DFT results

Compound & Symmetry & System & lab value & Functional & Result \\
\hline
NiReB & Pnma & no spin & - & r²SCAN & density 14.23 g/cm³; cohesive energy 6.38 eV/atom; states at Fermi level 0.46 per eV per atom \\
Eu2(CN2)F2 & P-3m1 & - & - & r²SCAN & density 5.48 g/cm³; energy above competing phases 2 meV/atom; cohesive energy 5.62 eV/atom \\
Fe$_2$OsC$_6$N$_6$ & P$\bar{3}$1m & - & - & r²SCAN & density 3.71 g/cm³; energy above competing phases 223 meV/atom; cohesive energy 5.94 eV/atom \\
WLiK$_2$Cl$_6$ & Fm$\bar{3}$m & - & - & r2SCAN+rVV10 & largest atomic moment 1.77 μB; magnetisation 0.00 T; lead of parallel spins over the best other order -15 meV per magnetic atom \\
CrNaSe$_2$ & Fd$\bar{3}$m & - & CrNaSe2 (R-3m): volume 20.50 Å³/atom (300 K, diffraction) & PBE & volume 21 Å³ per atom \\
Mn$_2$RbP$_2$H & Cmcm & - & - & r²SCAN & spin polarisation of a current along its best direction 0.0 %; largest altermagnetic splitting 0.00 eV; mean altermagnetic splitting 0.000 eV; lead of the best altermagnetic order over the best other -167.8 meV per magnetic atom \\
IrSeI & F$\bar{4}$3m & - & - & rev-vdW-DF2 & net magnetic moment 0.0 μB per atom \\
Si$_2$Te & Cmcm & - & - & rev-vdW-DF2 & volume 26 Å³ per atom \\